{"compound": "BaMg2As2", "space_group": "I4/mmm", "method": "DFT (r2SCAN)", "net magnetic moment μ [μB/atom]": 0.00}
{"compound": "Ba3NTe", "space_group": "P6_3/mmc", "method": "DFT (PBE)", "formation enthalpy [eV/atom]": -0.91}
{"compound": "Li2AgB", "space_group": "P-3m1", "method": "isotropic Eliashberg theory in r²SCAN", "isotropic Eliashberg Tc [K]": 0.5}
{"compound": "cubic perovskite AgNbO3", "method": "DFT (r2SCAN)", "volume per atom [A^3/atom]": 12.4, "measured": "AgNbO3 (Pbcm): volume = 12.15 Å³/atom (292 K, diffraction)"}
{"compound": "RaPt", "space_group": "P63/mmc", "method": "DFT (PBEsol)", "logarithmic average phonon frequency ω_log [meV]": 6.5, "λep⟨(ħω)²⟩ [meV²]": 6}
{"compound": "rocksalt TiN", "method": "DFT (PBEsol)", "resistivity of a square wire of width 8 nm at 300 K [μΩ cm]": 18.4}
{"compound": "Li6TlSb", "space_group": "R-3m", "method": "DFT (r2SCAN)", "net magnetic moment μ [μB/atom]": 0.00}
{"compound": "Y2RhHg", "space_group": "Fm-3m", "method": "DFT (PBEsol)", "net magnetic moment μ [μB/atom]": 0.00}
{"compound": "In2O2(CO3)", "space_group": "Pnma", "method": "hybrid DFT (HSE06)", "formation enthalpy [eV/atom]": -1.48}
{"compound": "MgRh4Ir4", "space_group": "I4/mmm", "method": "DFT (r2SCAN)", "formation enthalpy [eV/atom]": -0.06}
{"compound": "YRh2B2", "space_group": "I4/mmm", "method": "r²SCAN, from the Fermi surface", "mean plasma energy ħω_p [eV]": 5.05}
{"compound": "BeICl", "space_group": "I2_12_12_1", "method": "r²SCAN+rVV10", "net magnetic moment μ [μB/atom]": 0.00}
{"compound": "WO3", "space_group": "P6mm", "method": "r²SCAN+U", "volume per atom [A^3/atom]": 15.2, "measured": "WO3 (P21/c): volume = 13.22 Å³/atom (diffraction)"}
{"compound": "Li2PdPtH2", "space_group": "Pmmm", "method": "DFT (r2SCAN)", "r2SCAN square-wire resistivity ρ (w = 8 nm, T = 300 K) [μΩ cm]": 6.1}
{"compound": "Ac(CN2)Cl", "space_group": "P2_1/m", "method": "DFT (r2SCAN)", "net magnetic moment μ [μB/atom]": 0.00}
{"compound": "monoclinic AlNbO4", "space_group": "C2/m", "method": "DFT (r2SCAN)", "remark": "without LO-TO splitting", "top zone-centre optical mode [1/cm]": 945}
{"compound": "CsYMgTe3", "space_group": "Cmcm", "method": "hybrid DFT (HSE06)", "calculated minimum direct band gap [eV]": 2.58}
{"compound": "MoOCl4", "space_group": "I4", "method": "r²SCAN+D4", "net magnetic moment μ [μB/atom]": 0.00}
{"compound": "CaPd6Pb", "space_group": "Fm-3m", "method": "DFT (PBEsol)", "intrinsic (phonon-limited) resistivity along the easy transport direction at 300 K [μΩ cm]": 25.15, "ρ_max/ρ_min over crystal directions": 1.00, "phonon-limited electrical resistivity at 77 K from the Ziman formula [μΩ cm]": 4.96, "relative temperature coefficient of the electron-phonon resistivity, d(ln ρ)/dT, at 300 K [% per K]": 0.35, "Drude scattering time τ at 300 K [fs]": 17.4, "PBEsol plasma energy [eV]": 3.34}
{"compound": "SrCO3", "space_group": "R3m", "method": "r²SCAN, of the electrons alone, at long wavelengths", "index of refraction": 1.648, "birefringence Δn": 0.185, "measured": "SrCO3 (Pnma): refractive index = 1.61 (at 589 nm); SrCO3 (strontianite, Pnma): size of the birefringence = 0.15 (single crystal, at 589 nm)"}
{"compound": "CaMn2As2", "space_group": "P63/mmc", "method": "DFT (r2SCAN)", "maximum on-site magnetic moment [μB]": 4.00, "magnetic polarization J [T]": 0.00, "magnetic energy difference ΔE = E_other − EFM (lowest-energy other order) [meV per magnetic atom]": -342}
{"compound": "Zn2NBr", "space_group": "Ima2", "method": "DFT (r2SCAN)", "net magnetic moment μ [μB/atom]": 0.00}
{"compound": "BaPt3P", "space_group": "P4mm", "method": "DFT (PBEsol)", "formation enthalpy [eV/atom]": -0.77}
{"compound": "BaNbHO2", "space_group": "P4/mmm", "method": "r²SCAN+rVV10", "atomisation energy per atom [eV/atom]": 5.55}